First-principles data

DFT (r2SCAN) predicts that La2Ru4BP3 (P4mm) has a volume per atom of 17 Å³ per atom.
DFT (PBE) gives Mg6PdAl2 (P-62m) a volume per atom of 20 Å³ per atom.
HSE06+D3 predicts that ordered W0.5Mo0.5S2 (No. 187) has a volume per atom of 17 Å³ per atom.
r²SCAN+rVV10 predicts that La2C3 (C2/m) has a volume per atom of 17 Å³ per atom. As measured, La2C3 (I-43d) has a volume of 17.14 Å³/atom (diffraction).